{"compound": "Mo3TaS8", "space_group": "P-6m2", "method": "DFT-PBE", "DOS near E_F (about ±0.4 eV) [states/eV per atom]": 0.173}
{"compound": "HfZr3Se8", "space_group": "P-43m", "method": "r2SCAN+rVV10", "calculated electronic band gap [eV]": 0.81}
{"compound": "elpasolite (K2NaAlF6)", "system": "(110) plane strained biaxially by +3%", "experiment": "unstrained K2NaAlF6 (Fm-3m): volume 13.36 Å³/atom (diffraction)", "method": "revPBE+D3(BJ)", "atomic volume [Å³ per atom]": 14.4}
{"compound": "MnFe2CoPt2", "space_group": "P2/m", "method": "DFT-PBE", "remark": "doubtful", "heat of formation [eV/atom]": -0.12}